First-principles data

We ran r²SCAN on VCrPtGa (space group #216) and found that its largest site-resolved magnetic moment is 2.20 μB, its spontaneous magnetization is 0.03 T and its absolute DOS spin polarization at E_F is 42 %.

We ran r²SCAN+U on Li21Co11O32 (space group C2) and found that its net magnetization is 0.0 μ_B/atom.

We ran r²SCAN+rVV10 on Cs2AgCrI6 (space group #166) and found that its mass density is 5.12 g/cm^3, its energy relative to competing phases is 14 meV/atom and its cohesive energy E_c is 2.76 eV/atom.

We ran r²SCAN on NiV2S4 (space group #12) (without spin polarization) and found that its atomic volume is 15 Å^3/atom.

We ran HSE on Zn4ThN4 (space group #164) and found that its calculated VBM–CBM gap is 0.4 eV.

We ran HSE on Ba2HgAs2 (space group #64) and found that its calculated E_g^dir is 1.12 eV.

We ran r²SCAN on AlV2S4 (space group I41md) and found that its maximum altermagnetic spin splitting is 0.19 eV, its average AM spin splitting is 0.027 eV and its energy gain of the most stable altermagnetic configuration over the lowest non-altermagnetic one is 7.1 meV per magnetic atom.

We ran HSE on CsCdAsS3 (space group #40) and found that its calculated E_g^dir is 3.41 eV.

We ran r²SCANh on magnesium monosulfide (MgS) (space group #136) and found that its calculated E_g^dir is 4.66 eV, its mass density is 1.98 g/cm^3 and its energy relative to competing phases is 52 meV/atom. Experimentally, MgS (Fm-3m) has a density of 2.66 g/cm³ (calculated from X-ray cell).

When La2FeReN5 (space group #124) is calculated with r²SCAN, the mass density is 8.46 g/cm^3, the energy relative to competing phases is 20 meV/atom, the cohesive energy E_c is 5.81 eV/atom and the density of states at the Fermi energy is 0.17 per eV per atom.

We ran r²SCAN on NiMn2Cr2O8 (space group #44) and found that its mass density is 4.82 g/cm^3, its energy relative to competing phases is 72 meV/atom and its cohesive energy E_c is 5.14 eV/atom.

When Y2Mg3N4 (space group #156) is calculated with HSE, the calculated VBM–CBM gap is 2.4 eV.

We ran r²SCAN+rVV10 on Cs2LaAuCl6 (space group #225) and found that its atomic volume is 32 Å^3/atom.

When common salt (NaCl) is calculated with PBE0, the net magnetization is 0.0 μ_B/atom.

When SrRh6Bi4 (space group #187) is calculated with r²SCAN, the net magnetization is 0.0 μ_B/atom.

We ran r²SCAN+rVV10 on K2TiS3 (space group #63) and found that its atomic volume is 26 Å^3/atom.

We ran r²SCAN+rVV10 on CuZn2AlPo4 (space group I-42m) and found that its calculated VBM–CBM gap is 0.1 eV.

We ran r²SCAN on CsTlTi2O5 (space group #8) and found that its ε_∞ (r2SCAN) is 4.21.

When dibismuth tetroxide (BiO2) (space group #88) is calculated with r²SCAN+D4, the atomic volume is 14 Å^3/atom. Experiment gives BiO2 (P21/m) a volume of 23.80 Å³/atom (298 K, diffraction).

We ran r²SCAN on sodium hexafluoroscandate (Na3ScF6) (space group #14) and found that its mass density is 2.93 g/cm^3 and its cohesive energy E_c is 4.77 eV/atom. In the lab, it shows a density of 2.87 g/cm³ (β, X-ray density, X-ray diffraction).

When β-Ti3Au (space group #223) is calculated with r²SCAN, the atomic volume is 16 Å^3/atom. Experimentally, it has a volume of 16.54 Å³/atom (diffraction).

We ran HSE on Li3La3P4 (space group #166) and found that its calculated VBM–CBM gap is 0.4 eV.

When NaAgO2 (space group #12) is calculated with r²SCAN, the atomic volume is 13 Å^3/atom.

When TlAg3O3 (space group #57) is calculated with r²SCAN, the net magnetization is 0.0 μ_B/atom.

We ran r²SCAN+rVV10 on Zr2Te3I (space group #10) and found that its E_form is -1.0 eV/atom.

We ran r²SCANh on calcium metastannate (CaSnO3) (space group #62) and found that its calculated E_g^dir is 4.29 eV, its calculated E_g (with SOC) is 4.18 eV, its mass density is 5.60 g/cm^3 and its energy relative to competing phases is -28 meV/atom. Experimentally, it has a band gap of 4.4 eV (powder, diffuse reflectance) and a density of 5.572 g/cm³ (perovskite type, X-ray cell volume).

When Mn2Cu5Al (space group P4/mmm) is calculated with r²SCAN, the E_form is -0.1 eV/atom.

We ran GGA-PBE on RbVMoCl6 (space group #156) and found that its largest site-resolved magnetic moment is 2.02 μB and its spontaneous magnetization is 0.00 T.

When Cs2HgFeCl6 (space group #225) is calculated with r²SCAN+rVV10, the largest site-resolved magnetic moment is 3.77 μB, the spontaneous magnetization is 0.17 T, the absolute DOS spin polarization at E_F is 42 % and the energy advantage of parallel spin alignment over the best alternative arrangement is 93 meV per magnetic atom.

When W2HI2Br3 (space group #40) is calculated with r²SCAN+U+rVV10, the E_form is -0.2 eV/atom.

We ran r²SCAN on diiodine tetroxide (IO2) (space group #14) and found that its mass density is 5.27 g/cm^3, its energy relative to competing phases is 20 meV/atom and its cohesive energy E_c is 2.50 eV/atom. When it is measured, the density is 4.97 g/cm³.

We ran r²SCAN on TmMn6Ga2Sn4 (space group #191) and found that its mass density is 7.90 g/cm^3, its energy relative to competing phases is 5 meV/atom and its density of states at the Fermi energy is 0.60 per eV per atom.